Calculated properties

| Crystal | Symmetry | Functional | V/N [Å3/atom] | experiment |
|---|---|---|---|---|
| monoclinic IrSrY₃ | P2₁/m | r2SCAN | 32.2 | - |
| Tl2MgSnSe4 | I-42m | r²SCAN+rVV10 | 27.5 | - |
| cubic LaPd₄Sn₁₂ | Im-3 | r2SCAN | 24.8 | - |
| hexagonal Fe₂Sn₃Ti₃ | P-62m | r2SCAN | 17.2 | - |
| orthorhombic Ag₃Ca₂Ge | Fmmm | r2SCAN | 22.9 | - |
| tetragonal Ge₂IrY₂ | P4/mbm | r2SCAN | 19.8 | - |
| rhombohedral MnO₈S₂ | R3 | r²SCAN+U | 12.1 | - |
| monoclinic C₈H₁₇NO₂ | P2₁ | r²SCAN+rVV10 | 7.4 | - |
| MnNi4Pt5 | Pmmm | r2SCAN | 13.4 | - |
| orthorhombic Cl₃F₁₀K₃Sn₅ | Cmcm | r²SCAN+rVV10 | 19.6 | volume 20.22 Å³/atom (173 K, diffraction) |
| cubic Be₃Ca₂Cs₂F₁₂ | P2₁3 | r2SCAN | 15.9 | volume 15.99 Å³/atom (diffraction) |
| monoclinic B₃Cd₄O₁₀Yb | Cm | r2SCAN | 11.8 | volume 11.80 Å³/atom (293 K, diffraction) |
| cubic AgCa₃O | Pm-3m | r2SCAN | 22.2 | - |
| orthorhombic C₇Mn₂Sc₅ | Cmmm | r2SCAN | 11.8 | - |
| CoFeSe4 | P21/c | r2SCAN | 16.5 | - |
| BaCa2ZnSe4 | Cmcm | r²SCAN+rVV10 | 27.0 | - |
| monoclinic In₂Y₃Zn₄ | C2/m | r2SCAN | 21.7 | - |
| Ba6Ge2NF | Fm-3m | r²SCAN+rVV10 | 31.5 | - |
| orthorhombic F₁₁Pt₂Rb | Ibam | r2SCAN | 17.9 | - |
| 1T-VSeS | P3m1 | r²SCAN+rVV10 | 19.1 | - |
| orthorhombic Ag₂SbSeTe₂ | Cmc2₁ | r²SCAN+rVV10 | 29.3 | - |
| trigonal Ag₂H₆K₃Na | P-3m1 | r2SCAN | 19.2 | - |
| BaSr2MgSe4 | Cmcm | r²SCAN+rVV10 | 30.4 | - |
| orthorhombic HfPd₆Pt₅ | Immm | r2SCAN | 15.4 | - |